CoBr3 (space group C2/m); PBE0; calculated band gap 3.14 eV
Mn2PtNi9 (space group P-3m1); DFT-HSE06; calculated band gap 0.00 eV
Cs2TlVSe4 (space group I-42m), -1.5% uniaxial strain along [110]; DFT-PBEsol; calculated band gap 1.49 eV
LiGaS2 (space group P-4m2), in the LiInS2 lattice; DFT-HSE06; calculated band gap 2.65 eV; vs measured: LiGaS2 (Pna21): optical gap = 4.02 eV (at 80 K, from a Tauc plot of absorption, on a single crystal)
RbAg2RhF6 (space group R-3), -0.8% equibiaxial strain in (11-20); SCAN+rVV10; calculated band gap 2.05 eV
K4NaLi3S2Se2 (space group Fmm2); DFT-HSE06; calculated band gap 3.64 eV
VGa (space group Cmcm), -1.5% biaxial strain in the (001) plane; DFT-HSE06; calculated band gap 0.00 eV; vs measured: unstrained VGa (phase not stated): band gap = 0 eV (a metal, no gap)
TiVMo2O6 (space group R3), +1.2% equibiaxial strain in (0001); vdW-DF-C09 (remark: doubtful); calculated band gap 0.00 eV
BS (space group R3m); DFT-HSE06; calculated band gap 2.92 eV; vs measured: BS (rhombohedral layered r-BS, R-3m): band gap = 3.1 eV (powder, 300 K, UV-visible absorption spectroscopy)
ScCuO2 (space group C2/m); HLE17; calculated band gap 2.95 eV; vs measured: ScCuO2 (phase not stated): band gap = 3.5 eV
Bi2SSeCl2 (space group Cm); DD-PBE0; calculated band gap 2.13 eV
Nb4Au3 (space group P6/mmm); DFT-HSE06; calculated band gap 0.00 eV
Cs2PdF6 (space group P-3m1), at 5 GPa; DFT-PBEsol; calculated band gap 2.25 eV
PdWP2 (space group P6_3/mmc); DFT-HSE06; calculated band gap 0.00 eV
AgSeO3 (space group P21/m); r2SCAN+D4; calculated band gap 1.17 eV
Ba2WO5 (space group Pnma), +1.2% uniaxial strain along [100]; DFT (LDA); calculated band gap 2.77 eV; vs measured: unstrained Ba2WO5 (Pnma): band gap = 3.9 eV (powder, UV-vis diffuse reflectance)
KHI2 (space group I4/mcm), -1.5% equibiaxial strain in (001); r2SCAN+D3(BJ)-ATM; calculated band gap 4.16 eV
CsBe4P3 (space group P4/mmm); WC; calculated band gap 0.77 eV
SnS2 (space group R-3m), -0.8% equibiaxial strain in (0001); HSE06+D3(BJ); calculated band gap 2.26 eV; vs measured: unstrained SnS2 (P-3m1): band gap = 2.2 eV (298 K, direct)
Rh4Sn3Pb5 (space group P-43m), +2.4% uniaxial deformation along [110]; r2SCAN+rVV10+SOC; calculated band gap 0.00 eV
Al3P2As (space group P3m1), -0.75% uniaxial deformation along [1-100]; DFT-PBEsol; calculated band gap 1.13 eV
ScAlN2 (space group P-4m2), +2% biaxial strain in the (110) plane, other dimensions held; AM05; calculated band gap 2.16 eV
YAl3O6 (space group R3), +2.25% uniaxial strain along [0001]; DFT-r2SCAN; calculated band gap 5.93 eV
ScTiPt2 (space group P4/mmm), on the lattice of ScTiNi2; DFT-PBEsol; calculated band gap 0.00 eV